crystal	space group	system	lab value	functional	remark	result
CdZn4Se4Te	Imm2	-	-	PBEsol+D3(BJ)	-	effective mass of electrons 0.09 m_e
Cd2 S1 Se2 Sn2 Te1	Pmm2, No. 25	-	-	LDA	-	minimum optical phonon frequency ω_min at the Γ point (imaginary modes negative) -37.67 1/cm
InVO4	Cmcm	-	-	r²SCAN	-	Debye temperature ΘD from the average sound velocity 434.6 K
PtCoO2	R-3m	-	a = 2.82, c = 17.8 Å (delafossite)	r²SCAN	-	a-axis length 2.822 Å; c-axis length 17.80 Å; theoretical density 11.61 g cm⁻³; average nearest-neighbor distance 1.921 Å; minimum first-shell coordination distance d_min of O 1.894 Å; distance from O to its farthest first-shell neighbor 2.000 Å
Cd2 Mg2 S1 Te3	Cm, No. 8	(001) in-plane biaxial strain of -1.2%	-	DD-r²SCANH	-	calculated band gap 2.6 eV
3R-MoTe₂	-	-	MoTe2 (P63/mmc): thermal conductivity = 2.5 W/(m K) (single crystal, along c, 300 K, TDTR)	r²SCAN+rVV10	doubtful	c-axis lattice thermal conductivity at room temperature 2.192 W m-1 K-1
Sc4HfTiIn6	I4/mmm	-	-	PET-OMat-S (machine-learned potential)	-	minimum optical phonon frequency ω_min at the Γ point (imaginary modes negative) 62.79 1/cm
Al1 In1 N4 Sc2	C2/m, No. 12	-2.4% strain applied along the [100] axis	-	B1WC	-	calculated band gap 2.7 eV